{"compound": "aluminium telluride (Al2Te3)", "space_group": "P-3m1", "method": "hybrid DFT (HSE06)", "theoretical bandgap [eV]": 1.67, "experiment": "Al2Te3 (phase not stated): band gap 2.5 eV"}
{"compound": "Li12Mo5O24U", "space_group": "P1", "method": "hybrid DFT (HSE06)", "theoretical bandgap [eV]": 4.04}
{"compound": "trirutile zinc tantalate", "method": "hybrid DFT (HSE06)", "theoretical bandgap [eV]": 4.51, "experiment": "ZnTa2O6 (Pbcn): band gap 4.36 eV"}
{"compound": "O21Rb2Si10", "space_group": "P-1", "method": "hybrid DFT (HSE06)", "theoretical bandgap [eV]": 6.32}
{"compound": "PdSeSr2", "space_group": "R-3m", "method": "hybrid DFT (HSE06)", "theoretical bandgap [eV]": 0.85}
{"compound": "Ag3As2Na3", "space_group": "R-3m", "method": "hybrid DFT (HSE06)", "theoretical bandgap [eV]": 0.80}
{"compound": "Ba3O14", "space_group": "Amm2", "method": "r2SCAN+rVV10", "theoretical bandgap [eV]": 0.00}
{"compound": "Ca4O9Ta2", "space_group": "P-3c1", "method": "G0W0 with spin-orbit coupling", "theoretical bandgap [eV]": 6.99}
{"compound": "In2Se5", "space_group": "P2_12_12_1", "method": "r2SCAN+D4", "theoretical bandgap [eV]": 1.41}
{"compound": "BaSr2Ti2O7", "space_group": "I4/mmm", "method": "hybrid DFT (HSE06)", "theoretical bandgap [eV]": 3.37}
{"compound": "Ga2Mn3O8", "space_group": "C2/m", "method": "hybrid DFT (HSE06)", "theoretical bandgap [eV]": 3.11}
{"compound": "GeH2O6Te", "space_group": "P1", "method": "hybrid DFT (HSE06)", "theoretical bandgap [eV]": 4.28}
{"compound": "Cs4MgS3", "space_group": "P-1", "method": "DD-RSH-CAM with spin-orbit coupling", "theoretical bandgap [eV]": 4.49}
{"compound": "CaCo3", "space_group": "Cmcm", "method": "DFT (r2SCAN)", "theoretical bandgap [eV]": 0.00}
{"compound": "OV2Zr2", "space_group": "Fd-3m", "method": "DFT-PBEsol", "theoretical bandgap [eV]": 0.00}
{"compound": "Ag7ZnMnIn7Te12Se4", "space_group": "P1", "method": "hybrid DFT (HSE06)", "theoretical bandgap [eV]": 1.07}
{"compound": "Mg4In4SnTe12", "space_group": "C2", "method": "r2SCAN+rVV10", "theoretical bandgap [eV]": 0.38}
{"compound": "orthorhombic silver sulphate", "space_group": "Fddd", "method": "r2SCAN+rVV10", "theoretical bandgap [eV]": 1.64, "experiment": "optical gap 3.86 eV (at room temperature, by diffuse reflectance, on a polycrystalline sample)"}
{"compound": "vanadium tetrafluoride (VF4)", "space_group": "P2_1/c", "method": "hybrid DFT (HSE06)", "theoretical bandgap [eV]": 4.02}
{"compound": "Bi3Li2RbS3Te3", "space_group": "C2/m", "method": "hybrid DFT (HSE06)", "theoretical bandgap [eV]": 1.84}
{"compound": "CuGeP3Si", "space_group": "Cc", "method": "evGW0", "theoretical bandgap [eV]": 0.66}
{"compound": "Li2O6RbSc3", "space_group": "P6_3/mmc", "method": "hybrid DFT (HSE06)", "theoretical bandgap [eV]": 5.20}
{"compound": "AgC12N24Na23", "space_group": "Cm", "method": "DD-r2SCANH with spin-orbit coupling", "theoretical bandgap [eV]": 5.86}
{"compound": "antiperovskite BiMg3N", "method": "DFT (r2SCAN)", "theoretical bandgap [eV]": 1.12}